| Formula | Symmetry | System | Functional | Result | experimental value |
|---|---|---|---|---|---|
| Bi2AsTe | R-3m | - | DFT-r2SCAN | lattice constant a 4.512 Å; lattice constant c 20.51 Å; density 8.549 g/cm³; mean distance to the nearest neighbour 3.063 Å; shortest distance between two atoms 3.006 Å | - |
| Ga7N2P5 | I-4m2 | - | DFT-r2SCAN | lattice constant a 3.681 Å; lattice constant c 35.90 Å | - |
| MgGa2SnN4 | Pm | - | DFT-r2SCAN | lattice constant a 5.346 Å; lattice constant b 3.295 Å; lattice constant c 5.731 Å | - |
| LaNiO3 | C2/c | - | DFT-PBEsol | lattice constant a 9.166 Å; lattice constant b 5.435 Å; lattice constant c 5.335 Å; density 7.463 g/cm³; mean distance to the nearest neighbour 2.016 Å; β of the conventional cell 124.7 ° | LaNiO3 (rhombohedral, R-3c): density 7.219 g/cm³ |
| GdIrIn | P31m | Ni substituting for Ir (next to 6 Gd and 3 In), 1 in 9 | DFT-PBEsol | lattice constant a 7.418 Å; lattice constant c 3.947 Å; mean distance from the doped site to its 9 nearest neighbours 2.927 Å; change in volume per atom -0.355 % | - |
| rhombohedral perovskite BiAlO3 | - | substitutional Ti on the Bi site, sublattice concentration 1/8 | DFT-r2SCAN | lattice constant a 5.341 Å; lattice constant c 13.29 Å; mean distance from the doped site to its 6 nearest neighbours 2.179 Å; change in volume per atom -1.685 % | - |
| Au8CuSn2 | C2/m | - | DFT-r2SCAN | lattice constant a 14.62 Å; lattice constant b 4.350 Å; lattice constant c 6.483 Å; density 15.12 g/cm³; mean distance to the nearest neighbour 2.742 Å; β of the conventional cell 90.55 ° | - |
| PtAg3 | Pm-3m | substitutional Mo on the Pt site, x_Mo = 11.1% | DFT-r2SCAN | lattice constant a 4.064 Å; mean distance from the doped site to its 12 nearest neighbours 2.913 Å; change in volume per atom 0.910 % | - |
| LaPd3S4 | Pm-3n | - | DFT-r2SCAN | lattice constant a 6.765 Å | a = 6.734 Å (cubic NaPt3O4 type, single crystal, 213 K, single-crystal X-ray diffraction) |
| CrIrCo2 | Cmcm | - | DFT-PBEsol | lattice constant a 5.101 Å; lattice constant b 8.775 Å; lattice constant c 4.016 Å; density 13.38 g/cm³; mean distance to the nearest neighbour 2.461 Å; shortest distance between two atoms 2.442 Å | - |
| InGa2Al3P6 | P-4m2 | Ni substituting for Ga, 1 in 4 | DFT-r2SCAN | lattice constant a 3.934 Å; lattice constant c 16.15 Å; mean distance from the doped site to its 4 nearest neighbours 2.205 Å; change in volume per atom -2.017 % | - |
| SrMg2Pt | R3m | In substituting for Mg (site 2 of 2), 12.5% In | DFT-r2SCAN | lattice constant a 4.653 Å; lattice constant c 16.88 Å; mean distance from the doped site to its 6 nearest neighbours 2.862 Å; change in volume per atom 0.136 % | - |
| Al2SiSe | I-42d | - | DFT-HSE06 | lattice constant a 5.695 Å; lattice constant c 11.52 Å; density 2.864 g/cm³; mean distance to the nearest neighbour 2.444 Å; mean distance from Si to its 4 nearest neighbours 2.412 Å | - |
| Cs3RbBr4 | I4/mmm | Ba substituting for Rb, 1 in 5 | DFT-r2SCAN | lattice constant a 7.278 Å; lattice constant c 14.51 Å; mean distance from the doped site to its 6 nearest neighbours 3.276 Å; change in volume per atom 1.692 % | - |
| δ′-NbN | P63/mmc | substitutional Rh on the Nb site, sublattice concentration 1/18 | DFT-r2SCAN | lattice constant a 2.978 Å; lattice constant c 5.564 Å; mean distance from the doped site to its 6 nearest neighbours 2.373 Å; change in volume per atom 0.268 % | - |
| SnNi3S2Se2 | C2 | - | DFT-r2SCAN | lattice constant a 11.90 Å; lattice constant b 5.354 Å; lattice constant c 5.401 Å | - |